DFT results

[DD-PBE0] t-lanthanum vanadate, K on the vanadium site, on 1 of 6 sublattice sites (remark: doubtful): calculated largest energy gap near the Fermi level = 3.307 eV [expt.: undoped LaVO4 (monoclinic monazite, P21/c): band gap 3.5 eV (powder)]
[PET-OMat-S (machine-learned potential)] ScRu2P2 (No. 139): bulk modulus B = 184 GPa
[HSE06] Zr2ZnAl, thin film exposing the (100) face, thickness ≈ 11 Å, indexed as {110} in the underlying tetragonal cell, Tl substituted for the outermost Al: vacuum work function = 3.97 eV
[vdW-DF-C09] Y5Bi4Sb (No. 71) (remark: doubtful: it includes the strain energy of another functional's geometry): formation energy = -1.04 eV per atom
[vdW-DF-cx] Al2VO5 (No. 63), (0 1 0) slab, 9.3 Å thick layer: calculated band gap Eg = 0.00 eV
[r²SCAN] antiperovskite tetracobalt nitride: average DOS within approximately ±0.4 eV of the Fermi level = 0.885 states/eV per atom, spin polarization near the Fermi level = -78.89 %, maximum spin magnetic moment on a single atom = 2.087 Bohr magnetons [expt.: Co4N (Pm-3m): ordered moment 1.48 μB (film, for Co, 300 K, XMCD)]
[PET-OMat-S (machine-learned potential)] IrCo7Si8 (No. 146), Mn on the Co site (site 3 of 3), on 1 of 14 sublattice sites: ΔE_sub = 0.33 eV
[r²SCAN] MnFe7 (Cmmm), (010) surface, 3.9 Å film: average DOS within approximately ±0.2 eV of the Fermi level = 1.041 states/eV per atom, spin polarization near the Fermi level = -69.96 %, maximum spin magnetic moment on a single atom = 3.992 Bohr magnetons
[r²SCAN+SOC] TaSn (P213), (001) surface, 10.8 Å film: average DOS within approximately ±0.2 eV of the Fermi level = 0.447 states/eV per atom
[r²SCAN+rVV10+SOC] Hf2TaS4Se2 (No. 164), Bi on the S site (site 2 of 2), on 1 of 16 sublattice sites: average DOS within approximately ±0.4 eV of the Fermi level = 0.299 states/eV per atom
[r²SCAN] MnPd6In (No. 123), neutral Mn vacancy, 32-atom host supercell, chemical potentials taken from the elemental phases: formation enthalpy = 2.95 eV
[PBEsol] YSn3, (111) film, about 11 Å thick, with Pd for the outermost Sn: nearest-neighbor distance averaged over all atoms = 2.783 angstrom, thickness excluding van der Waals radii = 7.854 angstrom, distance from a substituent to the closest unsubstituted atom of the slab = 2.735 angstrom
[vdW-DF-cx] RhCoAl2 (No. 123): magnetic moment = 0.01 μB per atom
[BEEF-vdW] Sr2Rh4ZnGa3 (C222), Sn substituting for Ga (4-fold site), 1 in 9: average DOS within approximately ±0.4 eV of the Fermi level = 0.397 states/eV per atom
[PBEsol] Sr3V2O8 (strontium orthovanadate) (No. 166): lattice parameter a = 5.582 angstrom, unit cell dimension c = 20.05 angstrom [expt.: a = 5.62, c = 20.113 Å (powder, 295 K, X-ray diffraction)]
[MACE-MPA-0 (machine-learned potential)] Ge3Si (I-42d), (110) surface, 11.9 Å film, hydrogen-capped: excess energy per unit surface area vs. the bulk and free H2 molecules = 0.248 J/m²